LAK gives B2 VRu in Pm-3m a V/N of 13.9 A^3/atom. In experiments on it, the volume is 13.37 Å³/atom (diffraction).
GW (G₀W₀@PBEsol) predicts that YSc2InN4 in I4/mmm, no. 139 (+1% uniaxial strain parallel to [110]) has a computed E_gap of 1.66 eV.
HSE06 hybrid DFT predicts that Pb2SeS in C2/m, no. 12 has a computed E_gap of 0.82 eV. Experimentally, PbS0.5Se0.5 (alloy, Fm-3m) has a band gap of 0.33 eV (300 K).
r2SCAN meta-GGA gives Ca2PF in Pmmn, no. 59 a lattice constant a of 3.885 Å, a unit cell dimension b of 4.277 Å, a unit-cell edge length c of 10.21 Å, a density of 2.548 g/cm3 and a mean nearest-neighbour distance of 2.611 Å.
GGA-PBEsol gives Mg2AuCu3 in R-3m, no. 166 a V/N of 15.0 A^3/atom.
GGA-PBEsol gives BaSn2 in P63/mmc, no. 194 a phonon contribution to the basal-plane electrical resistivity at 300 K of 67.03 μΩ cm, a c-axis electron-phonon resistivity at 300 K of 82.88 μΩ cm, an electron-phonon mass enhancement parameter λ of 0.299 and an electronic mean free path ℓ at 300 K of 7.814 nm.
GGA-PBEsol predicts that MgHgZnS3 in Pmm2, no. 25 (remark: doubtful) has a static relative permittivity of 11.6.
DFT-LDA gives Sr3PBr3 in Pm-3m, no. 221 a hole effective mass mh* harmonically averaged over directions of 0.333 m_0, a VRH shear modulus G of 22.13 GPa, a Hill Young's modulus EH of 56.45 GPa, an elastic stiffness coefficient c11 of 105.1 GPa and an elastic stiffness coefficient c12 of 10.34 GPa.
DFT-LDA gives SrAu5Zn in I-4m2, no. 119 a formation energy per atom of -0.44 eV/atom.
N12 gives NbIr in P4/mmm, no. 123 (biaxially strained by +1.6% in the (110) plane, cell otherwise fixed) a lowest q = 0 optical phonon frequency ν_opt (minus sign if imaginary) of 131.4 1/cm.
AM05 gives Ta8AlGaGe2 in P422 (+2.4% biaxial strain in the (001) plane, other dimensions held) a density of electronic states g(E) within roughly 0.4 eV on either side of the Fermi level of 0.633 states/eV per atom.
HSE12s predicts that SrAl2S2Se2 in Cccm, no. 66 has a computed E_gap of 4.43 eV.
MACE-MPA-0 (machine-learned potential) gives Nb2VZn in P4/mmm (remark: without LO-TO splitting) a highest optical phonon frequency at Γ of 170 1/cm.
GGA-PBEsol predicts that Al3Ga2PAs4 in Imm2, no. 44 has a formation energy per atom of -0.41 eV/atom.
GGA-PBEsol gives CaPdAgSi2 in I-4m2 a computed E_gap of 0.00 eV.
SOGGA gives MgZn2S2Se in I-4m2 (remark: without LO-TO splitting) a highest optical phonon frequency at Γ of 366 1/cm.
r2SCAN+SOC gives LaSi2 in P6/mmm, no. 191 a density of electronic states g(E) within roughly 0.4 eV on either side of the Fermi level of 0.590 states/eV per atom.
r2SCAN meta-GGA predicts that MgCdZn2O4 in R3m has a formation energy per atom of -1.79 eV/atom.
MACE-MPA-0 (machine-learned potential) predicts that ZnAlB4 in P6/mmm, no. 191 has a lowest q = 0 optical phonon frequency ν_opt (minus sign if imaginary) of 41.05 1/cm.
AK13 gives Li3WO3F3 in R3, no. 146 a hole effective mass mh* harmonically averaged over directions of 4.686 m_0.
r2SCAN+D3(BJ) predicts that BeZn4STe4 in I-4, no. 82 has an effective mass of electrons of 0.15 m_0.
GGA-PBEsol gives AgZn2GaS4 in I-42m, no. 121 (remark: without LO-TO splitting) a highest optical phonon frequency at Γ of 357 1/cm.
r2SCAN+D3(BJ) gives HgSbP in Cm a minimum distance from Hg to its nearest neighbors of 3.393 Å and a longest Hg bond length in the first coordination shell of 3.743 Å.
AM05 predicts that In4AlAs3Sb2 in R3m, no. 160 ((0001) in-plane biaxial strain of -1.5%) has a density of electronic states g(E) within roughly 0.2 eV on either side of the Fermi level of 0.039 states/eV per atom.
HSE06+D3 predicts that C2FNO in P-1, no. 2 (remark: without LO-TO splitting) has a highest optical phonon frequency at Γ of 2410 1/cm.
GW (G₀W₀@r2SCAN) gives ZnSiN2 in I-42d (at 2.5 GPa) a computed E_gap of 4.83 eV.
GGA-PBEsol gives LiCu2Si in Fm-3m, no. 225 (at 10 GPa) a bulk elastic modulus of 163 GPa.
GW (G₀W₀@r2SCAN) predicts that Al4Se3S3 in Cm (+1% uniaxial strain along [001]) has a computed E_gap of 2.64 eV.
MS-PBEl predicts that SrGaAlS4 in P4/nbm has a V/N of 24.6 A^3/atom.
PET-OMat-S (machine-learned potential) predicts that TaNi in P4/mmm, no. 123 (remark: without LO-TO splitting) has a highest optical phonon frequency at Γ of 208 1/cm.
HSE06 hybrid DFT predicts that chalcopyrite CdGeAs2 in I-42d, no. 122 has a V/N of 25.3 A^3/atom.
HSE06 hybrid DFT predicts that τ-MnAl in P4/mmm, no. 123 ((110) in-plane biaxial strain of -1.6%) (remark: doubtful) has a strain energy Es of 5.244 meV atom⁻¹ and a mean biaxial stress (tension positive) of -3.456 GPa.